First-principles data

Within GGA-PBEsol, HgP2 (Pna21) (temperature: 300) is found to have a lattice thermal conductivity along c at 300 K by the Boltzmann equation in PBEsol of 3.53 W/(m K). Cd3GeHgTe6 (Cc) (temperature: 300) was studied in GGA-PBEsol, where its lattice thermal conductivity along c at 300 K by the Boltzmann equation in PBEsol equals 0.34 W/(m K). Within GGA-PBEsol, the zinc platinum tin oxide Zn2Pt2SnO8 (Pnnm) (temperature: 300) is found to have a lattice thermal conductivity along c at 300 K by the Boltzmann equation in PBEsol of 26.29 W/(m K). CuSbSeTe (Pnma) (temperature: 300) was studied in GGA-PBEsol, where its lattice thermal conductivity along c at 300 K by the Boltzmann equation in PBEsol equals 0.49 W/(m K). GaF3 (R-3c) (temperature: 300) was studied in GGA-PBEsol, where its lattice thermal conductivity along c at 300 K by the Boltzmann equation in PBEsol equals 11.43 W/(m K). NaInSn3Ge2 (P21212) (temperature: 300) was studied in GGA-PBEsol, where its lattice thermal conductivity along c at 300 K by the Boltzmann equation in PBEsol equals 0.95 W/(m K). the gallium aluminum nitride GaAl4N5 (R3m) (temperature: 300, grain: 20) was studied in GGA-PBEsol, where its lattice thermal conductivity along c at 300 K by the Boltzmann equation in PBEsol equals 65.25 W/(m K). Ag2CdGeS4 (I-42m) (temperature: 300) was studied in GGA-PBEsol, where its lattice thermal conductivity along c at 300 K by the Boltzmann equation in PBEsol equals 0.75 W/(m K). Within GGA-PBEsol, CdPSb (P4122) (temperature: 300) is found to have a lattice thermal conductivity along c at 300 K by the Boltzmann equation in PBEsol of 2.72 W/(m K). Within GGA-PBEsol, O4SbSc (Cmmm) (temperature: 300) is found to have a lattice thermal conductivity along c at 300 K by the Boltzmann equation in PBEsol of 43.82 W/(m K). Er2HfS5 (C2/m) (temperature: 300) was studied in GGA-PBEsol, where its lattice thermal conductivity along c at 300 K by the Boltzmann equation in PBEsol equals 5.47 W/(m K). the strontium mercury antimonide Sr3Hg3Sb4 (I-43d) (temperature: 300) was studied in GGA-PBEsol, where its lattice thermal conductivity along c at 300 K by the Boltzmann equation in PBEsol equals 0.69 W/(m K). Within GGA-PBEsol, cubic Sc2O3 (Ia-3) (temperature: 300) is found to have a lattice thermal conductivity along c at 300 K by the Boltzmann equation in PBEsol of 13.19 W/(m K). When Sc2O3 (Ia-3) is measured, the thermal conductivity is 17 W/(m K) (polycrystal, 300 K). Within GGA-PBEsol, AsCdSb (Pna21) (temperature: 300) is found to have a lattice thermal conductivity along c at 300 K by the Boltzmann equation in PBEsol of 2.93 W/(m K). Within GGA-PBEsol, the cerium palladium oxide CePd6O8 (Fm-3m) (temperature: 300) is found to have a lattice thermal conductivity along c at 300 K by the Boltzmann equation in PBEsol of 31.84 W/(m K). Cu3TaTe4 (P-43m) (temperature: 300) was studied in GGA-PBEsol, where its lattice thermal conductivity along c at 300 K by the Boltzmann equation in PBEsol equals 4.82 W/(m K). β-O3PbTe (temperature: 300) was studied in GGA-PBEsol, where its lattice thermal conductivity along c at 300 K by the Boltzmann equation in PBEsol equals 0.87 W/(m K). the strontium osmium platinum antimonide SrOs3PtSb12 (R-3) (temperature: 300) was studied in GGA-PBEsol, where its lattice thermal conductivity along c at 300 K by the Boltzmann equation in PBEsol equals 5.01 W/(m K). Within GGA-PBEsol, Ca3As2O6 (P21/c) (temperature: 300) is found to have a lattice thermal conductivity along c at 300 K by the Boltzmann equation in PBEsol of 1.25 W/(m K). Within GGA-PBEsol, the potassium gallium vanadium oxide KGaV2O7 (P21/c) (temperature: 300) is found to have a lattice thermal conductivity along c at 300 K by the Boltzmann equation in PBEsol of 1.43 W/(m K).